First-principles data

Ge4HfSnO8 in P2/m, neutral Ge vacancy (site 2 of 2), 42-atom cell, from the pure elements by PET-OMat-S (machine-learned potential) → E_f 1.61 eV
Si₂Te₃, neutral Si_Te center in a sheet, 30-atom cell by HSE → work function 4.73 eV
NbInO₄ in C2/m, Pb_In center, 1 in 6 by r2SCAN+rVV10 (remark: doubtful: it includes the strain energy of another functional's geometry) → substitutional energy 2.91 eV
ScNb2B6 in P6/mmm by LDA → density of states N(E) averaged over approximately E_F ± 0.2 eV 0.221 states/eV per atom
Cu₂SiSe₃ in Cmc2₁ by PET-OMAD-S (machine-learned potential) → volume per atom 20.3 Å3/atom
RhIrTa (101̄0) in P6₃/mmc, 15.2 Å film by HSE → density of states N(E) averaged over approximately E_F ± 0.2 eV 0.463 states/eV per atom
HfBaAs₂O₈ in P3̄, Sb_As center, 1 in 6 by r²SCAN → substitutional energy 1.07 eV
MnPt₂Fe in Cmmm by HSE12s → density of states N(E) averaged over approximately E_F ± 0.4 eV 0.241 states/eV per atom, spin polarization ratio near the Fermi energy -24.44 %, largest local magnetic moment (spin contribution) 4.480 μ_B
Nb₂AsP in C2, Zr_Nb center (site 3 of 5), 1 in 16 by HSE → calculated largest energy gap near the Fermi level 0.204 eV
AgHg2GaSe4 in I-42m, In substituting for Hg, 1 in 8 by GGA-PBEsol → substitutional energy -0.24 eV
Ti₅Ge₃N in P6₃/mcm, C_N center, 1 in 4 by HSE (remark: doubtful: the average over energy may be far from the value at the Fermi level itself, and can even change the other way) → density of states N(E) averaged over approximately E_F ± 0.4 eV 0.412 states/eV per atom
alpha-PbO2-type TiO₂, Cu_Ti center, 12.5% Cu by HSE → calculated largest energy gap near the Fermi level 2.009 eV, calculated energy gap between occupied and unoccupied states 0.908 eV, total spin magnetic moment of the cell 1 μ_B, largest local magnetic moment (spin contribution) 0.537 μ_B; vs experimental value: TiO2 (Pbcn): band gap = 3.18 eV (powder, nanostructure, valence-loss EELS and UV-VIS diffuse reflectance)
SnTi₃ in Pm3̄m by TM → density of states N(E) averaged over approximately E_F ± 0.4 eV 1.461 states/eV per atom
MgTaRu2 in Fm-3m by HLE17 → calculated bandgap energy 0.00 eV
Nb₃TeCl₇ in P3̄m1, 2D slab, 2 layers by HISS (remark: doubtful: the result may have an error that comes from the set-up or the analysis) → electron effective mass 2.19 mₑ
AuO in I4₁/a by GGA-PBEsol → calculated bandgap energy 0.39 eV